First-principles data

CuCo₇(TeO₄)(SO₄)₇ (space group P1) | r²SCAN+U | volume 11.4 Å3/atom
Rb₃AgMg₄(PO₄)₄·4H₂O (space group P1) | r2SCAN meta-GGA | volume 11.3 Å3/atom
LiCeZn₇Co₁₅S₃₂ (space group R3m) | r2SCAN meta-GGA | volume 16.2 Å3/atom
TcBTeO8 (space group C2221) | r²SCAN+rVV10 | volume 14.3 Å3/atom
MgPdTeO6 (space group Pnc2) | r2SCAN meta-GGA | volume 10.7 Å3/atom
MgNbWO₆ (space group P2₁2₁2) | r²SCAN+U | volume 11.3 Å3/atom
L21 YCu₂In | r2SCAN meta-GGA | volume 17.9 Å3/atom [experiment: volume = 17.98 Å³/atom (diffraction)]
KLiAgSbSe2S2 (space group C2) | r²SCAN+rVV10 | volume 25.6 Å3/atom
Ta3Ni4Pt2 (space group Immm) | r2SCAN meta-GGA | volume 14.0 Å3/atom
LiY₇GeSi₇ (space group Pmmn), no spin | r2SCAN meta-GGA | volume 21.5 Å3/atom
Hf₁₂Ga₄Sn₅B₁₂ (space group P321) | r2SCAN meta-GGA | volume 15.0 Å3/atom
CsCa₈Ga₉Ta₂WSi₆O₄₂ (space group C2) | r²SCANh | volume 12.6 Å3/atom
CsCeZnSe₂S (space group Cmcm) | r2SCAN meta-GGA | volume 31.0 Å3/atom
KSrSb (space group F4̄3m) | r²SCAN+rVV10 | volume 42.1 Å3/atom
ordered InTe₀.₅Se₀.₅ (space group P6̄m2) | r²SCAN+rVV10 | volume 32.5 Å3/atom
La2Ni7Al3 (space group P2/m) | r2SCAN meta-GGA | volume 15.2 Å3/atom